Computed values

Q: What does DD-r2SCANH give for tetragonal Cs2BaMgI2Br4 (I4/mmm, no. 139)?
A: The calculated lowest direct band-gap energy E_dir is 6.487 eV.

Task: estimate the DFT-PBEsol result for B2 cobalt monosilicide ((001)-plane biaxial strain: -0.75%) (remark: without LO-TO splitting).
Answer: maximum zone-center phonon frequency (no LO-TO splitting) 282 cm^-1
In the lab, unstrained CoSi (P213) shows a highest zone-centre phonon of 420 cm⁻¹ (single crystal, infrared reflectivity).

Task: estimate the MACE-MPA-0 (machine-learned potential) result for TiHf4AlC2 (P-6m2).
Answer: lowest zone-centre optic mode frequency (negative when imaginary) 42.64 cm^-1

Task: estimate the DFT-PBEsol result for TlIO3 (R3m) (remark: without LO-TO splitting).
Answer: maximum zone-center phonon frequency (no LO-TO splitting) 691 cm^-1

Q: What does SevenNet-l3i5 (machine-learned potential) give for cubic ZrAuGa (F-43m, no. 216) (+0.75% axial strain in the [001] direction)?
A: The energy difference ΔE with respect to the unstrained lattice is 0.248 meV atom⁻¹ and the longitudinal stress in uniaxial tension (+) or compression (−) is 0.500 GPa.

Task: estimate the DFT (r2SCAN) result for delta1-molybdenum mononitride ([1-100]–[11-20] shear strain: +1.5%).
Answer: DOS near EF (about ±0.2 eV) 0.534 states/eV per atom, average electron speed at the Fermi level 6.442 10⁵ m/s, energy difference ΔE with respect to the unstrained lattice 1.634 meV atom⁻¹ and shearing stress (τ) 3.483 GPa

Task: estimate the DFT-PBEsol result for tetragonal In2Al2SbAs3 (P-4m2, no. 115) (-0.75% axial strain in the [001] direction) (remark: without LO-TO splitting).
Answer: maximum zone-center phonon frequency (no LO-TO splitting) 343 cm^-1

Q: What does r2SCAN+rVV10 give for Cu2HgPbS4 (I-42m)?
A: The DOS near EF (about ±0.2 eV) is 0.230 states/eV per atom.

Task: estimate the DFT-PBEsol result for hexagonal Hf4ZnAlN2 (P-6m2, no. 187).
Answer: lowest zone-centre optic mode frequency (negative when imaginary) 54.24 cm^-1

Q: What does optB88-vdW give for tetragonal SrIn4 (I4/mmm, no. 139) (cell parameters taken from KIn4)?
A: The DOS near EF (about ±0.2 eV) is 0.331 states/eV per atom.

Task: estimate the DFT (r2SCAN) result for 2H-ScCuO2 (P63/mmc) (at 7.5 GPa) (remark: without LO-TO splitting).
Answer: maximum zone-center phonon frequency (no LO-TO splitting) 791 cm^-1

Task: estimate the DFT-PBEsol result for tetragonal AuCd2InS4 (I-42m, no. 121) (remark: without LO-TO splitting).
Answer: maximum zone-center phonon frequency (no LO-TO splitting) 306 cm^-1